DFT results

hybrid DFT (HSE06) gives RbMg4Sb3 [P4/mmm] (at 2 GPa) (remark: without LO-TO splitting) a highest phonon wavenumber at q = 0 (without LO–TO splitting) of 290 cm^-1.
Measurements on CO (P213) at ambient pressure find a highest zone-centre phonon of 2139 cm⁻¹ (Raman scattering). r2SCAN+D3(BJ) gives alpha-CO (at 1.5 GPa) (remark: without LO-TO splitting) a highest phonon wavenumber at q = 0 (without LO–TO splitting) of 2195 cm^-1.
SevenNet-0 (machine-learned potential) predicts that Ba2SnF6 [No. 71] (remark: without LO-TO splitting) has a highest phonon wavenumber at q = 0 (without LO–TO splitting) of 286 cm^-1.
PET-MAD-S 1.6 (machine-learned potential) gives WAlSe4 [C2/m] (remark: without LO-TO splitting) a highest phonon wavenumber at q = 0 (without LO–TO splitting) of 357 cm^-1.
DFT (LDA) predicts that InGa3PSb2As [Pmm2] (-3% uniaxial strain along [001]) (remark: without LO-TO splitting) has a highest phonon wavenumber at q = 0 (without LO–TO splitting) of 317 cm^-1.
DFT (LDA) gives L12 TiNi3 [No. 221] (remark: without LO-TO splitting) a highest phonon wavenumber at q = 0 (without LO–TO splitting) of 289 cm^-1.
DFT-PBEsol predicts that Ba2ZrSnO6 [Fm-3m] (remark: without LO-TO splitting) has a highest phonon wavenumber at q = 0 (without LO–TO splitting) of 771 cm^-1.
Measurements on GdVO4 (I41/a) find a highest zone-centre phonon of 830 cm⁻¹ (Raman). HISS gives GdVO4 [No. 125] (remark: without LO-TO splitting) a highest phonon wavenumber at q = 0 (without LO–TO splitting) of 883 cm^-1.
DFT (r2SCAN) predicts that orthorhombic NiGe [Pnma] (+2% uniaxial strain along [001], other dimensions held) (remark: without LO-TO splitting) has a highest phonon wavenumber at q = 0 (without LO–TO splitting) of 271 cm^-1.
Experimentally, unstrained TaP (I41md) has a highest zone-centre phonon of 411 cm⁻¹ (single crystal, Raman at room temperature). PET-MAD-S 1.6 (machine-learned potential) predicts that TaP [I41md] (-1.2% uniaxial strain along [001]) (remark: without LO-TO splitting) has a highest phonon wavenumber at q = 0 (without LO–TO splitting) of 394 cm^-1.
DFT-PBEsol predicts that NaSe3 [Imm2] (remark: without LO-TO splitting) has a highest phonon wavenumber at q = 0 (without LO–TO splitting) of 255 cm^-1.
DFT-PBEsol predicts that TiNb2Mo3 [No. 123] (remark: without LO-TO splitting) has a highest phonon wavenumber at q = 0 (without LO–TO splitting) of 275 cm^-1.
PET-OMAD-S (machine-learned potential) predicts that ordered CuIn0.5Ga0.5SeTe [No. 5] ((001) plane strained biaxially by +3%, remaining dimensions unchanged) (remark: without LO-TO splitting) has a highest phonon wavenumber at q = 0 (without LO–TO splitting) of 190 cm^-1.
PET-OMAD-S (machine-learned potential) predicts that MgNb2Ni3 [No. 123] ((001) biaxial strain, ε = -1.6%) (remark: without LO-TO splitting) has a highest phonon wavenumber at q = 0 (without LO–TO splitting) of 287 cm^-1.
DFT-PBEsol gives Cs3PS3 [No. 160] (+1.5% [1-100] uniaxial strain) (remark: without LO-TO splitting) a highest phonon wavenumber at q = 0 (without LO–TO splitting) of 440 cm^-1.
PET-OMat-S (machine-learned potential) predicts that Mn4Ni4BiSb3 [P-43m] (remark: without LO-TO splitting) has a highest phonon wavenumber at q = 0 (without LO–TO splitting) of 229 cm^-1.
hybrid DFT (HSE06) gives LaCuZnAl2 [I-4m2] (remark: without LO-TO splitting) a highest phonon wavenumber at q = 0 (without LO–TO splitting) of 338 cm^-1.
As measured, CBrN (Pmmn) at ambient pressure has a highest zone-centre phonon of 2190 cm⁻¹ (polycrystal, 78 K, Raman). PET-OMat-S+D3(BJ) (machine-learned potential) predicts that CBrN [No. 59] (at 6 GPa) (remark: without LO-TO splitting) has a highest phonon wavenumber at q = 0 (without LO–TO splitting) of 2239 cm^-1.
r2SCAN+D3(BJ) predicts that HSbS2 [No. 12] ((010) biaxial strain, ε = +0.8%) (remark: without LO-TO splitting) has a highest phonon wavenumber at q = 0 (without LO–TO splitting) of 2607 cm^-1.
In experiments on InP (F-43m), the highest zone-centre phonon is 306.9 cm⁻¹ (zinc blende (B3), confocal micro-Raman). DFT (r2SCAN) predicts that zincblende InP [No. 216] (remark: without LO-TO splitting) has a highest phonon wavenumber at q = 0 (without LO–TO splitting) of 295 cm^-1.
DFT-PBEsol predicts that Al4TiGeO10 [No. 38] (remark: without LO-TO splitting) has a highest phonon wavenumber at q = 0 (without LO–TO splitting) of 876 cm^-1.
DFT-PBEsol gives Zn6HgSe3Te4 [No. 160] (remark: without LO-TO splitting) a highest phonon wavenumber at q = 0 (without LO–TO splitting) of 226 cm^-1.
Experimentally, unstrained Ga2O3 (β, C2/m) has a highest zone-centre phonon of 766.7 cm⁻¹ (298 K, Ag(10), highest Raman-active mode). DFT (r2SCAN) gives β-Ga2O3 (-0.8% [100] uniaxial strain) (remark: without LO-TO splitting) a highest phonon wavenumber at q = 0 (without LO–TO splitting) of 762 cm^-1.
HSE12s predicts that SrMgZrPt2 [No. 119] (remark: without LO-TO splitting) has a highest phonon wavenumber at q = 0 (without LO–TO splitting) of 298 cm^-1.